Computed values

When cubic perovskite RbHgF3 in Pm-3m, #221 is calculated with PBE0, the cell volume per atom is 19.0 A^3/atom. In experiments on it, the volume is 17.86 Å³/atom (diffraction).
When Ta3C2N in R-3m is calculated with r²SCAN, the heat of formation is -0.87 eV/atom.
When LuMnFeO4 in R3m, #160 is calculated with r2SCAN+U, the cell volume per atom is 12.6 A^3/atom.
When GeC4F3 in P2, #3 is calculated with r2SCAN+rVV10, the heat of formation is -1.20 eV/atom.
When Ir2MoO6 in P312, #149 is calculated with r²SCAN, the magnetic moment per atom is 0.00 Bohr magnetons per atom.
We ran r²SCAN on LiFe3N in P4/mmm, #123 and found that its maximum local moment m_max is 2.66 μ_B, its magnetisation μ0M is 1.65 T, its magnitude of the spin polarization at the Fermi level is 81 % and its energy change from FM to the most stable non-FM ordering is 32.3 meV per magnetic atom.
When La2NiVO6 in R-3, #148 is calculated with r2SCAN+U, the heat of formation is -2.99 eV/atom.
When La2Mn2Si2N in C2/m, #12 is calculated with r²SCAN, the heat of formation is -0.85 eV/atom.
We ran PBE0 on BaCd2WO6 in R3, #146 and found that its calculated Eg is 4.72 eV.
When BaCu2 in P6/mmm, #191 is calculated with r²SCAN, the bulk modulus is 43 GPa.
We ran r2SCAN+U on CoAsO4 in Cmcm, #63 and found that its magnetic moment per atom is 0.00 Bohr magnetons per atom.
When SbAsF8 in P1, #1 is calculated with r2SCAN+D4, the calculated direct band gap is 5.31 eV.